Computed values

| Formula | Symmetry | System | Method | Result | experiment |
|---|---|---|---|---|---|
| MgSiN2 | P-6m2 | - | WC | calculated band-gap energy 0.00 eV | MgSiN2 (Pna21): band gap = 5.6 eV (X-ray emission and absorption) |
| W2NbCrN4 | P3m1, trigonal | -1% isotropic strain within the (0001) plane | r²SCAN+SOC | electronic density of states near the Fermi level (within about 0.4 eV) 0.450 states/eV per atom | - |
| 2H-elemental silver | - | +1% strain applied along the [0001] axis | SCC-DFTB (tight binding) | cell volume per atom 19.3 Å3/atom | unstrained Ag (P63/mmc): volume = 17.81 Å³/atom (diffraction) |
| ZrSSe | - | 2D form, lattice fixed to that of SnSSe | HSE03 | electron affinity χ 5.01 eV | - |
| ScInN2 | P4/nmm, tetragonal | - | PBEsol | average electron effective mass 0.31 mₑ | - |
| ZrWO5 | Pmn2_1, orthorhombic | - | PBE | cell volume per atom 14.8 Å3/atom | - |
| Nb4AsP3 | C2, monoclinic | (001) in-plane biaxial strain of +2.4%, no out-of-plane cell relaxation | r2SCAN | electronic density of states near the Fermi level (within about 0.2 eV) 0.133 states/eV per atom; strain energy 24.71 meV atom⁻¹; avg. in-plane stress (+ = tension) 9.807 GPa | - |
| RbKBrI | P4/mmm, tetragonal | +2.4% isotropic strain within the (001) plane | PBE | hole effective mass (harmonic mean over directions) 1.376 mₑ; strain energy 4.070 meV atom⁻¹; avg. in-plane stress (+ = tension) 0.579 GPa | - |
| WGeSi | I4mm, tetragonal | - | PET-OMat-S (machine-learned potential) | bulk modulus 189 GPa | - |
| Cs2LiInBr6 | P4/mmm, tetragonal | - | PBEsol | calculated minimum direct band gap 0.611 eV | - |
| zinc-blende indium(III) phosphide | - | - | PET-MAD-S 1.6 (machine-learned potential) | cell volume per atom 25.7 Å3/atom | volume = 25.03 Å³/atom (diffraction) |
| Ni3In2Sb2 | C2/m | - | r2SCAN | cell volume per atom 18.0 Å3/atom | - |